Computed values

Crystal & Symmetry & System & Method & Remark & Calculated bandgap [eV] & measured \\
\hline
monoclinic intermetallic Co$_{2}$PdPt & P2$_{1}$/m & - & WC & - & 0.00 & - \\
orthorhombic CoNi$_{2}$Si$_{6}$ (cobalt nickel silicide) & Immm & uniaxially strained by +1% along [010] & r2SCAN & - & 0.00 & - \\
rhombohedral Ca1 Ge1 S2 & R$\bar{3}$m & - & PBEsol & - & 1.50 & - \\
YN & Fm-3m & on the lattice of InN & HSE06 & doubtful: the step to a band edge, which was taken from another method's bands, may not hold here & 0.89 & unstrained YN (Fm-3m): band gap = 1.5 eV \\
tetragonal intermetallic NiPtAg$_{2}$Cu$_{4}$ & P4/mmm & ε$_{biax}$ = +1.2% in the (001) plane & PBEsol & - & 0.00 & - \\
Li2CdZnF6 & R3 & - & PBEsol & - & 3.80 & - \\
orthorhombic intermetallic TaTiCo$_{6}$Al$_{4}$ & Pmm2 & ε$_{biax}$ = -1% in the (001) plane & PBE & - & 0.00 & - \\
hexagonal C3 Ge1 & P$\bar{6}$m2 & fixed SiC$_{3}$ cell & revPBE+D3(BJ) & - & 0.00 & - \\
hexagonal C2 Si1 Ti1 & P6$_{3}$mc & +3% (0001) biaxial strain, out-of-plane dimension fixed & HSE06 & - & 1.92 & - \\
Rb2AgInCl6 double perovskite & Fm-3m, #225 & -1% biaxial strain parallel to (001) & r2SCAN & - & 1.43 & - \\
Cr2OSeI2 & Pmm2 & on the lattice of Cr2OSI2 & PBEsol & - & 0.00 & - \\
Ti3Ir3GeSi2 & P-6 & +2% biaxial strain in the (0001) plane, other dimensions held & PBE & - & 0.00 & - \\
hcp Ti & - & ε$_{biax}$ = +0.8% in the (0001) plane & LDA & - & 0.00 & unstrained Ti (P63/mmc): band gap = 0 eV (a metal, no gap) \\
MgZnO2 & Cm & - & r2SCAN & - & 2.50 & Mg0.5Zn0.5O (alloy): band gap = 4.5 eV (film, metastable solid solution) \\
ZrTiN2 & P-6m2 & -1.5% biaxial strain in the (0001) plane & PBEsol & - & 0.00 & - \\
FeF2 & P42/mnm & - & HSE06 & doubtful: the step to a band edge, which was taken from another method's bands, may not hold here & 3.74 & - \\
beta-Ga$_{2}$Se$_{3}$ & - & - & HSE06@PBE & - & 1.81 & band gap = 2.04 eV (β, 77 K, indirect, electroabsorption) \\
novgorodovaite (CaCH$_{2}$O$_{3}$Cl) & - & ε$_{biax}$ = +2% in the (001) plane & HSE06@PBE & - & 5.30 & - \\
HfZrO4 & I41/amd & - & LDA & - & 3.33 & - \\
trigonal MgS (magnesium sulfide) & P3m1 & - & r2SCAN & - & 4.14 & - \\
β-cristobalite SiO2 & I-42d & +1.5% biaxial strain in the (001) plane, other dimensions held & GW (G0W0@PBE) & - & 8.75 & unstrained SiO2 (quartz, P3121): band gap = 9.3 eV (single crystal, 298 K, indirect) \\
PtCoOSe & R3m & - & optB88-vdW & - & 0.00 & - \\
trigonal ordered CdSe$_{0.5}$Te$_{0.5}$ & P3m1 & - & r2SCANh & - & 1.13 & - \\
cubic Co$_{9}$S$_{8}$ (cobalt sulfide) & Fm$\bar{3}$m & ε$_{biax}$ = +1.5% in the (001) plane & PBEsol & - & 0.00 & unstrained Co9S8 (Fm-3m): band gap = 0 eV (metallic, no gap) \\
InSe & I4/mcm & on the lattice of InTe & PBE & - & 0.50 & unstrained InSe (phase not stated): band gap = 1.2 eV (approximate) \\
HfO2 & Pca21 & +1% uniaxial strain along [100] & WC & - & 4.39 & unstrained HfO2 (phase not stated): band gap = 5.9 eV \\
MgZnGe2O6 & R3 & +1.2% uniaxial strain along [11-20] & mBJ & - & 4.81 & - \\
trigonal ordered Cd$_{0.5}$Hg$_{0.5}$Se & P3m1 & uniaxially strained by -1.2% along [1$\bar{1}$00] & PBE & - & 0.00 & - \\
cubic Cs2 I6 Li1 Sb1 & Fm$\bar{3}$m & under an applied pressure of 3 GPa & PW91 & - & 1.57 & - \\
Sr-åkermanite (Sr$_{2}$MgSi$_{2}$O$_{7}$) & - & fixed Sr$_{2}$MgGe$_{2}$O$_{7}$ cell & PBEsol & - & 4.20 & unstrained Sr2MgSi2O7 (P-421m): optical gap = 7.0 eV (roughly, between 10 K and room temperature, from the excitation spectra of Eu²⁺) \\
orthorhombic CuGaS$_{2}$ (copper gallium sulfide) & Pmn2$_{1}$ & - & LDA & - & 0.00 & CuGaS2 (chalcopyrite, I-42d): band gap = 2.4 eV \\
TiNbC2 & P-6m2 & - & PBE & - & 0.00 & - \\